crystal & symmetry & case & experiment & theory & remark & result \\
\hline
Mg3Sc2 & R-3m & - & - & DFT (PBEsol) & - & second-order elastic constant C$_{33}$ 104.9 GPa; second-order elastic constant C$_{44}$ 19.52 GPa; ν$_{VRH}$ 0.326; aggregate compressional wave velocity V$_{P}$ 5.276 km/s; transverse wave speed c$_{T}$ in a polycrystalline solid 2.683 km/s; elastic Debye temperature θ$_{D}$ 314.4 K \\
orthorhombic Hf$_{4}$CN$_{3}$ & Pmmm & - & - & PET-OMat-S (machine-learned potential) & - & min. optical phonon freq. at Γ (imag. as negative) 101.1 cm-1 \\
Al5P2Sb3 & Imm2 & - & - & hybrid DFT (HSE06) & - & computed direct band gap 1.318 eV \\
hexagonal iron monosilicide (FeSi) & P6/mmm & - & - & HISS & - & density of electronic states g(E) within roughly 0.2 eV on either side of the Fermi level 0.290 states/eV per atom; maximum site-projected spin moment 2.740 Bohr magnetons \\
hexagonal LiVTe$_{2}$ & P6$_{3}$/mmc & - & - & hybrid DFT (HSE06) & - & computed direct band gap 0.628 eV \\
orthorhombic Ca$_{2}$AsSb$_{2}$ & Immm & - & - & optB86b-vdW & - & density of electronic states g(E) within roughly 0.2 eV on either side of the Fermi level 0.278 states/eV per atom \\
tetragonal TaWCo$_{6}$ & P4/mmm & - & - & DFT (LDA) & - & formation energy per atom -0.26 eV per atom \\
monoclinic K$_{2}$AuCuS$_{2}$ & C2/m & constrained to the K$_{2}$AuCuSe$_{2}$ lattice & - & DFT (PBEsol) & - & computed direct band gap 1.375 eV \\
monoclinic Ag$_{3}$PS$_{2}$Te$_{2}$ & C2 & - & - & MACE-MPA-0 (machine-learned potential) & doubtful: it relaxed to a cell whose proportions differ from the given one's by over 8% & isotropic shear modulus μ (Hill approximation) 5.86 GPa; modulus of elasticity (Hill average) 15.88 GPa; ν$_{VRH}$ 0.355; aggregate compressional wave velocity V$_{P}$ 2.214 km/s; transverse wave speed c$_{T}$ in a polycrystalline solid 1.049 km/s; elastic Debye temperature θ$_{D}$ 118.2 K \\
Cu & Fm-3m & +2% uniaxial strain along [001] & unstrained Cu (Fm-3m): resistivity = 1.67 μΩ cm (293 K, bulk), electron–phonon coupling constant = 0.08 (femtosecond pump-probe reflectivity); unstrained Cu (cubic, Fm-3m): resistivity = 1.68 μΩ cm (293 K) & DFT (PBEsol) & - & basal-plane resistivity due to electron-phonon scattering at 300 K 1.676 uOhm cm; c-axis electron-phonon resistivity at 300 K 1.662 uOhm cm; electron-phonon mass enhancement parameter λ 0.121; 300 K electron mean free path 40.55 nm \\
monoclinic Ag$_{2}$TiInO$_{4}$ & C2/m & constrained to the Ag$_{2}$CrInO$_{4}$ lattice & - & MACE-MPA-0 (machine-learned potential) & - & max. Γ phonon freq. (computed cell) 588.3 cm-1 \\
orthorhombic NaIn$_{2}$Br$_{3}$ & Immm & - & - & DFT (PBEsol) & - & average volume per atom 31.6 Å³ per atom \\
Cs2SrPb2Se4 & C2/m & -1.5% biaxial strain in the (001) plane & - & DFT (PBEsol) & - & min. optical phonon freq. at Γ (imag. as negative) 28.62 cm-1 \\
monoclinic SiBr$_{2}$Cl & C2/m & external pressure of 0.5 GPa & - & MACE-MPA-0+D3(BJ) (machine-learned potential) & without LO-TO splitting & ω$_{max}$(Γ) 598 cm-1 \\
cubic Co$_{4}$FeNi$_{3}$ & Im-3m & - & - & DFT (LDA) & - & magnetic moment per atom 1.31 μB/atom \\
tetragonal Y$_{2}$RuZn$_{2}$ & I4/mmm & - & - & r2SCAN+D3(BJ) & doubtful: it includes the strain energy of another functional's geometry & formation energy per atom -0.33 eV per atom \\
monoclinic magnesium metasilicate (MgSiO$_{3}$) & C2/m & - & MgSiO3 (enstatite, Pbca): band gap = 8.8 eV (300 K, normal-incidence specular reflectance) & optB88-vdW & - & computed direct band gap 4.680 eV \\
tetragonal Ti$_{4}$Ni$_{4}$In$_{2}$BiSb & I-4 & under biaxial strain of -1.5% in the (001) plane & - & GW (G0W0@r2SCAN) & - & computed direct band gap 0.781 eV \\
rocksalt zirconium nitride & Fm-3m & +1.5% uniaxial deformation along [111] & unstrained ZrN (Fm-3m): resistivity = 13.5 μΩ cm (298 K, conductivity) & DFT (r2SCAN) & - & electrical resistivity at 300 K 15.1 uOhm cm \\
Mg2PbSiSb4 & I-4 & - & - & PET-OMat-S (machine-learned potential) & - & bulk elastic modulus 36 GPa \\
trigonal K$_{2}$NaTa$_{3}$O$_{9}$ & P-3m1 & - & - & r2SCAN+D3(BJ)-ATM & doubtful & direction-averaged hole mass m$_{h}$ (harmonic mean) 1.511 m_e \\
monoclinic ZnCdSSe & Cm & external pressure of 1 GPa & - & vdW-DF & - & average volume per atom 26.1 Å³ per atom \\
trigonal Rb$_{2}$AgRhH$_{6}$ & P-3m1 & under biaxial strain of -3% in the (0001) plane & - & DFT (LDA) & - & average volume per atom 14.2 Å³ per atom \\
Ti2CN4 & P-3m1 & - & - & DFT (r2SCAN) & - & direction-averaged hole mass m$_{h}$ (harmonic mean) 1.433 m_e; isotropic shear modulus μ (Hill approximation) 28.61 GPa; modulus of elasticity (Hill average) 81.67 GPa; second-order elastic constant C$_{11}$ 224.6 GPa; second-order elastic constant C$_{12}$ 168.1 GPa \\
trigonal Zn$_{2}$MnI$_{6}$ & P-31m & - & - & DFT (LDA) & - & magnetic moment per atom 0.56 μB/atom \\
MgZn2SeTe2 & P3m1 & - & - & DFT (PBEsol) & - & average volume per atom 27.6 Å³ per atom \\
cubic TiTaNb$_{2}$ & F-43m & - & - & DFT (PBEsol) & - & bulk elastic modulus 171 GPa \\
NbPO5 & P4/nmm & - & NbPO5 (P4/n): volume = 11.97 Å³/atom (298 K, diffraction) & hybrid DFT (HSE06) & - & average volume per atom 12.2 Å³ per atom \\
Ac2SH4 & R-3m & - & - & r2SCAN+SOC & - & average volume per atom 16.6 Å³ per atom \\
orthorhombic Rb$_{4}$Li$_{2}$BiSb & Amm2 & +3% uniaxial deformation along [001] & - & DFT (r2SCAN) & - & elastic strain energy 1.856 meV per atom; σ$_{uniaxial}$ (tensile > 0) 0.489 GPa \\
Mg2ScSn & P4/mmm & - & - & DFT (LDA) & - & formation energy per atom -0.44 eV per atom \\
CsZnP & P63/mmc & - & - & DFT (PBEsol) & doubtful & ε(0) 14.1 \\